First-principles data

Formula & Symmetry & Case & Method & Remark & Result & measured \\
\hline
AuCu2SbS4 & I-42m & Mg substituting for Au, 1 in 4 & r2SCAN & - & unit-cell parameter a 5.534 Å; unit cell dimension c 10.87 Å; average bond length at the dopant site (4 nearest neighbors) 2.458 Å; relative change in volume per atom 0.834 % & - \\
Ti3Ru2Cu & P4/mmm, tetragonal & Pd replacing Cu, 1 in 4 & r2SCAN & - & unit-cell parameter a 3.070 Å; unit cell dimension c 9.220 Å; average bond length at the dopant site (8 nearest neighbors) 2.702 Å; relative change in volume per atom 0.806 % & - \\
TlBiSSe & R3m, rhombohedral & Cd replacing Tl, 1 in 7 & r2SCAN & - & unit-cell parameter a 4.285 Å; unit cell dimension c 21.35 Å; average bond length at the dopant site (6 nearest neighbors) 2.887 Å; relative change in volume per atom -1.446 % & - \\
FeCo5Ga6 & C2/m & Si substituting for Ga (next to 6 Co and 2 Fe), 1 in 12 & r2SCAN & - & unit-cell parameter a 6.950 Å; cell length b 12.02 Å; unit cell dimension c 4.005 Å; average bond length at the dopant site (8 nearest neighbors) 2.397 Å; relative change in volume per atom -0.942 % & - \\
Zr2TaSi2 & P4/mbm & - & r2SCAN & - & unit-cell parameter a 6.859 Å; unit cell dimension c 3.745 Å; crystal density 7.909 g cm⁻³; average nearest-neighbor distance 2.592 Å; smallest interatomic separation 2.432 Å & - \\
rock-salt InP & Fm-3m & Pd substituting for In, 1 in 16 & r2SCAN & - & unit-cell parameter a 5.466 Å; average bond length at the dopant site (6 nearest neighbors) 2.507 Å; relative change in volume per atom -1.453 % & - \\
TiMnRuAl & F-43m, cubic & Mo replacing Mn, 1 in 8 & r2SCAN & - & unit-cell parameter a 6.116 Å; average bond length at the dopant site (8 nearest neighbors) 2.607 Å; relative change in volume per atom 0.468 % & - \\
V3MnO8 & C2, monoclinic & - & PBEsol & not the ground state & unit-cell parameter a 8.143 Å; cell length b 8.143 Å; unit cell dimension c 8.287 Å & - \\
TiTaCN & R3m & O substituting for C, 1 in 7 & r2SCAN & - & unit-cell parameter a 3.089 Å; unit cell dimension c 15.18 Å; average bond length at the dopant site (6 nearest neighbors) 2.307 Å; relative change in volume per atom 0.082 % & - \\
Cs2ThCl6 & Fm-3m & - & HSE06 & - & unit-cell parameter a 11.03 Å; crystal density 3.519 g cm⁻³; average nearest-neighbor distance 2.948 Å; smallest interatomic separation 2.677 Å & - \\
Mg2InSbN4 & Pmn21 & Na substituting for Mg, 1 in 16 & r2SCAN & - & unit-cell parameter a 6.829 Å; cell length b 5.980 Å; unit cell dimension c 5.506 Å; average bond length at the dopant site (4 nearest neighbors) 2.300 Å; relative change in volume per atom 0.933 % & - \\
cubic perovskite strontium metasilicate & - & Gd replacing Sr, 1 in 8 & PBEsol & - & unit-cell parameter a 3.668 Å; average bond length at the dopant site (12 nearest neighbors) 2.557 Å; relative change in volume per atom 1.355 % & - \\
Sc3AsSe & P2_1/m, monoclinic & - & r2SCAN & - & unit-cell parameter a 7.590 Å; cell length b 3.741 Å; unit cell dimension c 7.705 Å; crystal density 4.399 g cm⁻³; average nearest-neighbor distance 2.693 Å; β (conventional cell) 94.90 deg & - \\
Na2Pb2S3 & P-1, triclinic & Sn replacing Pb, 1 in 10 & r2SCAN & - & unit-cell parameter a 4.326 Å; cell length b 7.059 Å; unit cell dimension c 7.331 Å; average bond length at the dopant site (5 nearest neighbors) 2.941 Å; relative change in volume per atom -0.051 % & - \\
ordered Mg0.5Cd0.5S0.75Te0.25 & R3m, rhombohedral & I replacing Te, 1 in 4 & r2SCAN & - & unit-cell parameter a 4.227 Å; unit cell dimension c 41.77 Å; average bond length at the dopant site (4 nearest neighbors) 2.925 Å; relative change in volume per atom 1.410 % & - \\
Be4CoAl & F-43m & Ni substituting for Co, 1 in 8 & r2SCAN & - & unit-cell parameter a 5.945 Å; average bond length at the dopant site (16 nearest neighbors) 2.506 Å; relative change in volume per atom 0.447 % & - \\
ZrNi2Si2 & I4/mmm, tetragonal & Hf replacing Zr, 1 in 5 & r2SCAN & - & unit-cell parameter a 3.745 Å; unit cell dimension c 9.636 Å; average bond length at the dopant site (16 nearest neighbors) 2.968 Å; relative change in volume per atom -0.318 % & - \\
Zr2TiSe3Te3 & P3m1, trigonal & - & r2SCAN+D3(BJ) & - & unit-cell parameter a 3.807 Å; unit cell dimension c 19.35 Å & - \\
hafnium triselenide (HfSe3) & P2_1/m, monoclinic & - & rVV10 & - & unit-cell parameter a 5.475 Å; cell length b 3.774 Å; unit cell dimension c 9.529 Å & a = 5.379 Å (295 K, powder X-ray diffraction, on the paper's own axes) \\
HfSnSSe3 & P1, triclinic & Bi replacing Se (site 2 of 3), 1 in 18 & rVV10 & - & unit-cell parameter a 6.676 Å; cell length b 7.256 Å; unit cell dimension c 7.202 Å; relative change in volume per atom 2.336 % & - \\
Ti8AlSb2 & C2/m, monoclinic & - & PBEsol & - & unit-cell parameter a 14.48 Å; cell length b 4.121 Å; unit cell dimension c 6.897 Å; crystal density 5.720 g cm⁻³; average nearest-neighbor distance 2.748 Å; β (conventional cell) 112.8 deg & - \\
Sr2IrNiGa4 & Pm, monoclinic & - & r2SCAN & - & unit-cell parameter a 4.110 Å; cell length b 7.208 Å; unit cell dimension c 5.977 Å; crystal density 7.039 g cm⁻³; average nearest-neighbor distance 2.613 Å; mean Ni–neighbor distance (6 nearest neighbors) 2.470 Å & - \\
K2NiF4-type Ca2SiO4 & I4/mmm & Mo substituting for Si, 1 in 5 & r2SCAN & - & unit-cell parameter a 3.644 Å; unit cell dimension c 11.70 Å; average bond length at the dopant site (6 nearest neighbors) 1.976 Å; relative change in volume per atom 4.890 % & - \\
Pt3TeS2Se3 & - & two-dimensional (2D) nanosheet & r2SCAN & - & unit-cell parameter a 3.691 Å; cell length b 19.18 Å; thickness excluding van der Waals radii 2.860 Å & - \\